Crystal & Symmetry & System & Method & Remark & Result & measured \\
\hline
chromous fluoride & No. 14 & uniaxial strain ∥ [100]: +1.5% & r2SCAN meta-GGA & - & largest spin moment on one atom 3.769 μB; energy relative to the unstrained cell 0.349 meV/atom; uniaxial stress, positive in tension 0.810 GPa & unstrained CrF2 (distorted rutile, P21/c): ordered moment = 3.96 μB (for Cr) \\
Ir2MnSr7O12 & No. 155 & - & PBE+U & - & largest spin moment on one atom 4.530 μB & - \\
Mn2LiS4 & No. 227 & - & DFT-LDA & - & largest spin moment on one atom 2.434 μB & - \\
zincochromite (zinc chromite) & - & under biaxial strain of +1.2% in the (001) plane & LDA+U & not the ground state & largest spin moment on one atom 2.936 μB & - \\
Fe2VP2 & No. 57 & - & DFT (PBE) & - & largest spin moment on one atom 0.880 μB & - \\
NiAg2MgF7 & No. 74 & - & PBE+U & - & largest spin moment on one atom 1.840 μB & - \\
manganous chloride & No. 12 & - & optB86b-vdW & - & largest spin moment on one atom 4.424 μB & - \\
Cu3Eu2As4 & No. 72 & - & PBE+U & - & largest spin moment on one atom 6.710 μB & - \\
V2Ti7Li2O19 & No. 12 & - & PBE+U & - & largest spin moment on one atom 1.030 μB & - \\
brannerite-type copper(II) metavanadate & No. 12 & - & PBE+D2 & not the ground state & largest spin moment on one atom 0.000 μB & CuV2O6 (P-1): ordered moment = 0.72 μB (for Cu, assuming one of two possible magnetic structures, extrapolated to 0 K, by neutron diffraction, on a powder) \\
CrZnAgF6 & No. 102 & - & PBE+U & - & largest spin moment on one atom 2.930 μB & - \\
V8LiNa3O16 & No. 6 & - & r2SCAN meta-GGA & - & largest spin moment on one atom 1.730 μB & - \\
Ti3NbO8 & No. 12 & under biaxial strain of +0.75% in the (001) plane & DFT (PBE) & - & largest spin moment on one atom 0.170 μB; energy relative to the unstrained cell 1.012 meV/atom; mean in-plane stress, positive in tension 2.216 GPa & - \\
GdGaAl2O6 & R3 & on the lattice of InGaAl2O6 & DFT (PBE) & - & largest spin moment on one atom 6.769 μB & - \\
KNiTiO4 & Pnma & - & r2SCAN meta-GGA & - & largest spin moment on one atom 0.880 μB & - \\
NaCrO2 & C2/m & - & r2SCAN meta-GGA & - & largest spin moment on one atom 2.828 μB & - \\